Simulation summary

Ca2PtRhF8 (space group C2/m)
functional: HSE06
ΔHf: -2.71 eV atom⁻¹

triclinic Lu3CuO6 (space group P-1)
functional: r2SCAN+U
density ρ: 9.32 g/cm^3
decomposition energy ΔEd (compound minus competing phases): 34 meV atom⁻¹

rhombohedral In7P5S3 (space group R3m)
functional: r2SCAN+rVV10
density ρ: 4.50 g/cm^3
decomposition energy ΔEd (compound minus competing phases): 40 meV atom⁻¹
cohesive energy: 3.49 eV atom⁻¹

body-centered tetragonal ZnO
functional: r2SCAN+rVV10
ΔHf: -1.63 eV atom⁻¹
expt.: ZnO (wurtzite, P63mc): formation enthalpy = -83.17 kcal/mol

monoclinic Ba2CuInS4 (space group C2)
functional: r2SCAN
net magnetic moment μ: 0.00 μ_B/atom

triclinic SrO2 (space group P1)
functional: r2SCAN
ΔHf: -1.87 eV atom⁻¹
expt.: SrO2 (I4/mmm): formation enthalpy = -2.189 eV/atom (298 K, Kubaschewski thermochemical tables)

tetragonal BaCo4N2 (space group I4_1/amd)
functional: r2SCAN
density ρ: 6.82 g/cm^3
decomposition energy ΔEd (compound minus competing phases): 270 meV atom⁻¹
cohesive energy: 4.38 eV atom⁻¹
DOS at the Fermi level: 0.47 per eV per atom

FeGa3 (space group P63/mmc)
functional: r2SCAN
ΔHf: 0.04 eV atom⁻¹
expt.: FeGa3 (P42/mnm): formation enthalpy = -99.2 kJ/mol (powder, 298 K, direct synthesis calorimetry)

TiF4 (space group Fdd2)
functional: r2SCAN+rVV10
net magnetic moment μ: 0.00 μ_B/atom

Ta2S5 (space group Pm)
functional: r2SCAN+rVV10
density ρ: 6.28 g/cm^3
decomposition energy ΔEd (compound minus competing phases): 18 meV atom⁻¹
cohesive energy: 5.63 eV atom⁻¹
DOS at the Fermi level: 0.15 per eV per atom

(20-21) hexagonal TcRu3 surface (space group P6_3/mmc)
functional: r2SCAN
electron work function: 4.88 eV

trigonal MnCo2AlGe2 (space group P-3m1)
functional: r2SCAN
energy gain ΔE of the spin-spiral (SS) state vs. the lowest collinear state: 0.0 meV per magnetic atom
turn angle per unit length of the magnetic spiral: 0 ° per nm
canting angle from collinear alignment of the spin spiral's closest spins that rotate relative to each other: 0.00 degrees
share of the cost of twisting the spins removed by exchange frustration: 60 %

orthorhombic ZrCoNi2P (space group Pmmn)
functional: r2SCAN+rVV10
density ρ: 7.65 g/cm^3
decomposition energy ΔEd (compound minus competing phases): 44 meV atom⁻¹
cohesive energy: 5.60 eV atom⁻¹
DOS at the Fermi level: 0.62 per eV per atom

monoclinic ZrV2O6 (space group P2_1/c)
functional: r2SCAN+U
density ρ: 5.16 g/cm^3
decomposition energy ΔEd (compound minus competing phases): 5 meV atom⁻¹

Li12MnO7 (space group Pnma), transition: Néel
functional: HSE06 fit to orders
θCW (HSE06, fit to magnetic configurations): -749 K

tetragonal CaTi4O9 (space group P4/n)
functional: r2SCAN
cell volume per atom: 12.2 Å^3/atom